First-principles data

Calculations on CdHgTe2 (P3m1) with DFT (PBEsol) yield an atomic volume of 34 Å³/atom. Calculations on AuScZn2 (Fm-3m) with SevenNet-l3i5 (machine-learned potential) yield an atomic volume of 17 Å³/atom. With DFT-LDA, we obtain for tetragonal O8 Pb5 Zn3 (P4mm, No. 99) an atomic volume of 17 Å³/atom. With DFT (PBE), we obtain for orthorhombic Ag2 Pd1 (Immm, No. 71) an atomic volume of 17 Å³/atom. Calculations on rhombohedral Ga1 In1 O4 Zn1 (R3m, No. 160) (-0.5% [0001] uniaxial strain) with PET-OMat-S (machine-learned potential) yield an atomic volume of 12 Å³/atom. Experimentally, RhBi (P63/mmc) has a volume of 20.55 Å³/atom (diffraction). Calculations on NiAs-type RhBi (P63/mmc) with DFT (PBEsol) yield an atomic volume of 22 Å³/atom. Calculations on Pt7Au (Fm-3m) with GFN1-xTB (tight binding) yield an atomic volume of 17 Å³/atom. Calculations on TiZrO4 (R-3m) (at 20 GPa) with rigid-ion Morse (force field) yield an atomic volume of 10 Å³/atom. Calculations on tetragonal Mg1 O2 Sn1 (P4mm, No. 99) with rev-vdW-DF2 yield an atomic volume of 18 Å³/atom. With MACE-MPA-0 (machine-learned potential), we obtain for cubic O7 Sc2 Ti2 (Fd-3m, No. 227) an atomic volume of 11 Å³/atom. Experiment gives unstrained O3 Sn1 Sr1 (Pnma) a volume of 13.13 Å³/atom (diffraction). Calculations on tetragonal O3 Sn1 Sr1 (P4/mbm, No. 127) ((001) biaxial strain, ε = +0.8%) with rigid-ion Morse (force field) yield an atomic volume of 14 Å³/atom. Calculations on monoclinic Al2 As5 Ga4 P1 (Cm, No. 8) ((100) biaxial strain, ε = -1.5%) with PET-OMat-S (machine-learned potential) yield an atomic volume of 23 Å³/atom. Calculations on monoclinic Hg1 S3 Se1 Zn3 (Pm, No. 6) with PET-OMat-S+D3(BJ) (machine-learned potential) yield an atomic volume of 22 Å³/atom. Calculations on HfWO4 (Cmmm) (-1% uniaxial strain along [001]) with DFT (PBE) yield an atomic volume of 12 Å³/atom. With r2SCAN+rVV10, we obtain for trigonal Hf1 Te2 (P-3m1, No. 164) an atomic volume of 31 Å³/atom. Calculations on hexagonal Ca1 Cd1 In10 (P6/mmm, No. 191) with r2SCAN meta-GGA yield an atomic volume of 29 Å³/atom.